First-principles data

Q: What does SCAN give for wurtz-stannite AgCd2GaS4?
A: The volume is 23.3 Å³ per atom.
In the lab, it shows a volume of 23.30 Å³/atom (293 K, diffraction).

Task: estimate the rVV10 result for matlockite-type barium fluoride chloride.
Answer: E_form -3.52 eV atom⁻¹

Task: estimate the r²SCAN result for body-centered cubic niobium metal.
Answer: atomisation energy per atom 6.41 eV atom⁻¹
Experimentally, it has a cohesive energy of 173 kcal/mol (heat of atomisation).

Task: estimate the r²SCAN+D4 result for K2Mg(CO3)2 (dipotassium magnesium dicarbonate) [R-3m].
Answer: E_form -2.09 eV atom⁻¹